* Sn2Cu3Ag3 (Pm, no. 6), uniaxially strained by -0.75% along [010]: LDA longest distance from Sn to its first shell of neighbours 3.030 Å, mean transverse strain 0.327 %
* ordered W0.5Mo0.5O3 (P21/m, no. 11), at a pressure of 12 GPa: PBE lattice constant a 6.517 Å, lattice constant b 5.232 Å, lattice constant c 6.517 Å, density 5.863 g/cm³, mean distance to the nearest neighbour 1.799 Å, longest distance from O to its first shell of neighbours 1.880 Å
* Ge2SiN4 (I-42d), -0.75% biaxial strain in the (100) plane: r²SCAN energy relative to the unstrained cell 1.201 meV/atom, mean in-plane stress, positive in tension -2.268 GPa
* WTi (Cmmm, no. 65), +3% (010) biaxial strain, out-of-plane dimension fixed: EAM (force field) (remark: without LO-TO splitting) highest zone-center phonon 242 cm-1
* Sc2AlN3 (P-3m1), +2% uniaxial strain along [11-20], other dimensions held: HSE06 calculated smallest direct gap 2.486 eV
* Co3VTi2 (P3m1, no. 156), at a pressure of 6 GPa: PBE magnetic moment 0.19 μB/atom
* SiGe (Imm2), +1% biaxial strain in the (010) plane: PBEsol volume 21.6 Å³/atom
* SiZrO4 (Cmmm, no. 65): HSE06 calculated smallest direct gap 3.101 eV
* ordered Sn0.5Si0.5O2 (C2, no. 5): PET-OMat-S (machine-learned potential) volume 18.8 Å³/atom
* Ca2H2ClBr (P4mm, no. 99), -3% (001) biaxial strain, out-of-plane dimension fixed: HSE06 calculated band gap 5.07 eV
* zinc-blende AlAs (F-43m): r²SCAN shear modulus (Hill average) 44.68 GPa, Young's modulus (Hill average) 112.2 GPa, elastic constant C11 117.0 GPa, elastic constant C12 56.15 GPa, elastic constant C44 57.79 GPa [measured: shear modulus 44 GPa, Young's modulus 116 GPa, C11 119.9 GPa (zincblende), C12 57.2 GPa (zinc blende, 300 K), C44 57.2 GPa (zinc blende, 300 K)]
* tetragonal rutile tin dioxide, +3% (001) biaxial strain, out-of-plane dimension fixed: PBE lowest optical phonon at the zone centre (negative if imaginary) 115.7 cm⁻¹
* ordered Cd0.5Zn0.5Te (P3m1, no. 156): LDA shear modulus (Hill average) 19.07 GPa, Young's modulus (Hill average) 50.62 GPa, elastic constant C11 73.88 GPa, elastic constant C12 37.21 GPa, elastic constant C13 31.08 GPa
* ordered AgCl0.5I0.5 (R-3m, no. 166): MACE-MPA-0 (machine-learned potential) elastic constant C44 4.48 GPa, Poisson's ratio (Hill average) 0.423, longitudinal speed of sound in a polycrystal 2.647 km/s, transverse speed of sound in a polycrystal 0.968 km/s, elastic Debye temperature 111.0 K
* Mn2MgTe3 (P-3m1, no. 164), at the lattice parameters of CdMn2Te3: HSEsol calculated smallest direct gap 2.143 eV, largest spin moment on one atom 4.477 μB
* BiMnS2Cl (C2/m, no. 12): PBEsol volume 21.6 Å³/atom [measured: BiMnS2Cl (Pnma): volume 22.68 Å³/atom (diffraction)]
* zirconium nitride (Fm-3m, no. 225), at the lattice parameters of NbN: PBEsol density of states within about 0.2 eV of the Fermi level 0.294 states/eV per atom
* Al3NPSb (P3m1, no. 156), uniaxially strained by +1.5% along [11-20]: PBEsol mean transverse strain -0.428 %
* TiSiO4 (F-43m), +2.4% shear strain between [110] and [001]: PBE (remark: doubtful) hole mass (harmonic mean over directions) 1.680 m_e
* Li2I3 (R-3c), at 8 GPa: AM05 volume 23.3 Å³/atom
* Zn2SrPAs (P4mm, no. 99): r²SCAN hole mass (harmonic mean over directions) 0.371 m_e
* InBN2 (R3m): PET-OMat-S (machine-learned potential) lowest optical phonon at the zone centre (negative if imaginary) 161.7 cm⁻¹
* germanium dioxide (C2221, no. 20), (001) plane strained biaxially by +2%: PBE electron effective mass 0.70 m_e
* bixbyite indium oxide: r²SCAN lattice constant a 10.18 Å, density 6.993 g/cm³, mean distance to the nearest neighbour 2.144 Å, shortest distance from In to another atom 2.139 Å [measured: a = 10.1 Å (cubic, 300 K), density 7.18 g/cm³ (bcc)]
* HfNi3Rb2F12 (R-3m, no. 166): PBE+U largest spin moment on one atom 1.840 μB
* W2CrOsO12 (Imm2): PET-OMat-S (machine-learned potential) volume 13.9 Å³/atom
* Ni2CoB3 (C2/m, no. 12): PBE density of states within about 0.4 eV of the Fermi level 0.386 states/eV per atom, energy relative to the Amm2 order -1.802 meV/atom
* CuAlC2O6 (R-3): r²SCAN formation energy -1.71 eV/atom
* Ni7PdCoFe3 (Pmm2, no. 25): EAM (force field) shear modulus (Hill average) 60.55 GPa, Young's modulus (Hill average) 160.5 GPa
* Sc5BN6 (P3m1, no. 156): r²SCAN volume 13.2 Å³/atom
* AgLiZnS2 (I-4m2): PET-OMat-S (machine-learned potential) (remark: without LO-TO splitting) highest zone-center phonon 438 cm-1
* NiPtFe6 (P4/mmm, no. 123): LDA (remark: doubtful: it includes the strain energy of another functional's geometry) formation energy 0.05 eV/atom